Simulation summary

formula, symmetry, case, method, remark, result, experiment
Nb₄BPTe₂, P3̄m1, (0001)-plane biaxial strain: -0.75%, PET-OMat-S (machine-learned potential), -, volume 18.2 Å³/atom, -
Tl₂TaNbS₅O, Pmmm, -, SCAN, doubtful, density of states at the Fermi level 0.175 states/eV per atom, -
hexagonal BN, -, (0001)-plane biaxial strain: +2%, non-SCC DFTB+LJ (tight binding), -, computed band gap 3.36 eV, "unstrained BN (hexagonal, P63/mmc): band gap 6.0 eV"
ordered InP₀.₅As₀.₅, Pmn2₁, -, SCAN, -, computed smallest direct gap 0.441 eV, -
MnFeCo₃Ni₃, R3̄m, -, PBEsol, -, density of states within about 0.2 eV of the Fermi level 1.178 states/eV per atom; spin polarisation near the Fermi level -12.00 %; largest spin moment on one atom 2.714 μB, -
ordered PtGe₀.₂₅Si₀.₇₅, Pm, uniaxial [010] strain of +1.6%, PBE, -, volume 15.8 Å³/atom, -
HfTaGe₂, P4/mmm, -, r2SCAN, -, elastic constant C13 45.24 GPa; elastic constant C33 345.8 GPa; elastic constant C44 40.60 GPa; Poisson's ratio (Hill average) 0.290; longitudinal speed of sound in a polycrystal 4.599 km/s; transverse speed of sound in a polycrystal 2.502 km/s, -
SrHg₂Si₂, Imm2, -, PBEsol, doubtful: it includes the strain energy of another functional's geometry, formation energy -0.19 eV/atom, -
MgCl₂, P4₂/mnm, -, PBE+D3, -, computed smallest direct gap 4.155 eV, MgCl2 (R-3m): band gap 9.2 eV
ScFeBC, P4mm, -, MACE-MPA-0 (machine-learned potential), -, lowest optical phonon at the zone centre (negative if imaginary) 48.06 cm⁻¹, -
MoAg, Cmmm, +2% uniaxial strain along [001], LDA, without LO-TO splitting, highest zone-center phonon 213 cm-1, -
vacancy-ordered double perovskite K₂SnBr₆, Fm3̄m, keeping the K₂SeBr₆ lattice, r2SCAN, -, electron effective mass 0.31 m_e, -
SrPbTi₂O₆, I4̄2m, (001)-plane biaxial strain: +3%, PET-OMAD-S (machine-learned potential), -, "energy relative to the unstrained cell 19.06 meV/atom; mean in-plane stress, positive in tension 8.570 GPa", -
ScCd2AsO6, P4/mmm, -, PBEsol, -, density 6.288 g/cm³; mean distance to the nearest neighbour 2.021 Å; lattice constant a 3.923 Å; lattice constant c 7.563 Å; mean distance from the As site to its 6 nearest neighbours 1.885 Å, -
ordered W₀.₅Mo₀.₅Se₂, P3̄m1, under 3 GPa pressure, rev-vdW-DF2, -, change in volume -5.390 %, -
TaVN2, P3m1, -1% uniaxial strain along [0001], PBEsol, -, volume 11.1 Å³/atom, -
ordered Zr₀.₅Ti₀.₅O₂, F4̄3m, -, AM05, -, formation energy -3.07 eV/atom, "ZrTiO4 (orthorhombic alpha-PbO2 type, disordered, Pbcn): formation enthalpy -2015 kJ/mol, or -3.481 eV/atom (powder, 298 K, oxide-melt solution calorimetry with tabulated oxide enthalpies)"
InSbTe₃, -, "2D sheet, isotropic in-plane strain of +0.8%", PBE, doubtful, electron affinity 4.91 eV, -
Zr₂CN, R3̄m, -, PBEsol, -, volume 12.3 Å³/atom, -
cinnabar (HgS), P3221, -2% biaxial strain in the (0001) plane, GW (G0W0 from PBE), -, computed smallest direct gap 1.789 eV, "unstrained HgS (cinnabar (alpha), P3121): band gap 2.1 eV (direct)"
InGaAl₂O₆, R3, uniaxial [112̄0] strain of -1.5%, optB88-vdW, doubtful, hole mass (harmonic mean over directions) 1.633 m_e, -
CdZn₂Se₂Te, Imm2, -, PBE, doubtful: it includes the strain energy of another functional's geometry, formation energy -0.34 eV/atom, -
SnSSe, P3m1, "P3m1 chemical order, 10% hetero-pairs", rev-vdW-DF2, -, energy relative to the P3m1 order with 40% unlike pairs -1.525 meV/atom, -
chalcopyrite BeSiN₂, I4̄2d, uniaxial [001] strain of -1.6%, PBEsol, -, lattice constant a 4.072 Å; lattice constant c 8.000 Å; density 3.260 g/cm³; mean distance to the nearest neighbour 1.749 Å; shortest distance from Be to its first shell of neighbours 1.762 Å; longest distance from Be to its first shell of neighbours 1.762 Å, "unstrained BeSiN2 (wurtzite, P63mc): density 3.24 g/cm³ (calculated from lattice parameters, X-ray)"
ordered Hf₀.₅Zr₀.₅S₂, P2/m, "+2% (100) biaxial strain, out-of-plane dimension fixed", PBE+D3(BJ), -, "hole mass (harmonic mean over directions) 0.715 m_e; energy relative to the unstrained cell 8.697 meV/atom; mean in-plane stress, positive in tension 3.080 GPa", -
Mn2CoSb, F-43m, -, PBEsol, -, magnetic moment 1.00 μB/atom, "saturation moment per atom 0.98 μB (polycrystal, 5 K, SQUID)"
MnFePdNi, Cmmm, under 1.5 GPa pressure, LDA, -, volume 11.4 Å³/atom, -
InI, -, 2D sheet, r2SCAN, -, ionization potential 5.13 eV, -
La₂FeAlO₆, P4/mmm, -, MACE-MPA-0 (machine-learned potential), -, lowest optical phonon at the zone centre (negative if imaginary) 47.77 cm⁻¹, -
Sn₃SSe₅, R3, (0001)-plane biaxial strain: -0.75%, PBE+D3(BJ), -, "hole mass (harmonic mean over directions) 0.605 m_e; energy relative to the unstrained cell 1.062 meV/atom; mean in-plane stress, positive in tension -0.903 GPa", -
KScSn₂O₆, P4/mmm, -, MACE-MPA-0 (machine-learned potential), -, lowest optical phonon at the zone centre (negative if imaginary) -268.9 cm⁻¹, -
TaNbC2, R-3m, -, TPSS, doubtful: it includes the strain energy of another functional's geometry, formation energy -0.70 eV/atom, -